Simulation summary

Within r²SCAN, RbVCl3 in P6_3/mmc (at the lattice parameters of CsVCl3) (remark: without LO-TO splitting) is found to have a top optical phonon of 324 cm-1.
Within HSE, Ca3Sn2PbTe6 in C2/m (-0.5% (001) biaxial strain) (remark: without LO-TO splitting) is found to have a top optical phonon of 167 cm-1.
Within PET-MAD-S 1.6+D3(BJ) (machine-learned potential), ordered Hg0.25Zn0.75S0.75Te0.25 in R3m (+0.8% strain applied along the [1-100] axis) (remark: without LO-TO splitting) is found to have a top optical phonon of 327 cm-1.
Within PET-OMAD-S (machine-learned potential), CaMgS2 in R-3m (remark: without LO-TO splitting) is found to have a top optical phonon of 315 cm-1.
CsRbKP in F-43m was studied in GGA-PBEsol (remark: without LO-TO splitting), where its top optical phonon equals 116 cm-1.
Within r²SCAN, monoclinic Y2O3 (+2.25% strain applied along the [100] axis) (remark: without LO-TO splitting) is found to have a top optical phonon of 607 cm-1. Experiment gives unstrained Y2O3 (Ia-3) a highest zone-centre phonon of 592 cm⁻¹ (powder, Raman).
Within rigid-ion Morse (force field), ilmenite-type MgSnO3 in R-3 (remark: without LO-TO splitting) is found to have a top optical phonon of 751 cm-1.
Within HSE, Fe4PtNi in Cmmm (remark: without LO-TO splitting) is found to have a top optical phonon of 281 cm-1.
Within GGA-PBEsol, Ca3Al in P-6m2 (remark: without LO-TO splitting) is found to have a top optical phonon of 236 cm-1.
Within r²SCAN+D3(BJ), NaTaOCl4 in C2 (-2.4% (100) biaxial strain, out-of-plane dimension fixed) (remark: without LO-TO splitting) is found to have a top optical phonon of 598 cm-1.
LaPdZn2 in R3m was studied in HSE (remark: without LO-TO splitting), where its top optical phonon equals 190 cm-1.
In4P2AsSb in I-42m was studied in GGA-PBEsol (remark: without LO-TO splitting), where its top optical phonon equals 299 cm-1.
Within r²SCAN+D3(BJ), beta-GaS in P63/mmc (+2% uniaxial strain along [11-20]) (remark: without LO-TO splitting) is found to have a top optical phonon of 362 cm-1. Experiment gives unstrained GaS (β, P63/mmc) a highest zone-centre phonon of 360.6 cm⁻¹ (single crystal, 298 K, A1g, highest Raman-active mode, Raman scattering).
ordered ZnGa0.5Al0.5 in C2/m (under an applied pressure of 16 GPa) was studied in HSE (remark: without LO-TO splitting), where its top optical phonon equals 323 cm-1.
Ti5TaSb2 in P-4m2 was studied in PET-OMat-S (machine-learned potential) (remark: without LO-TO splitting), where its top optical phonon equals 295 cm-1.
Within r²SCAN, GaAl3As2Sb2 in P3m1 (+3.38% shear strain between [0001] and [11-20]) (remark: without LO-TO splitting) is found to have a top optical phonon of 363 cm-1.